Calculated properties

LDA run on LiNbO3-type lithium osmate finished: mean density of states in a window of roughly ±0.2 eV centred on E_F = 0.546 states/eV per atom
LDA run on NaAlSi (P4/nmm, #129) finished: mean density of states in a window of roughly ±0.2 eV centred on E_F = 0.144 states/eV per atom
PET-MAD-S 1.6 (machine-learned potential) run on lithium carbodiimide (Li2CN2) (I4/mmm, #139), -3% biaxial strain in the (001) plane finished: mean atomic volume = 11.2 Å^3/atom; vs measured: unstrained Li2CN2 (I4/mmm): volume 11.78 Å³/atom (diffraction)
Buckingham (force field) run on anatase (titania), +1.5% biaxial strain in the (110) plane finished: strain energy per atom = 3.147 meV per atom, average in-plane stress (tensile positive) = 2.935 GPa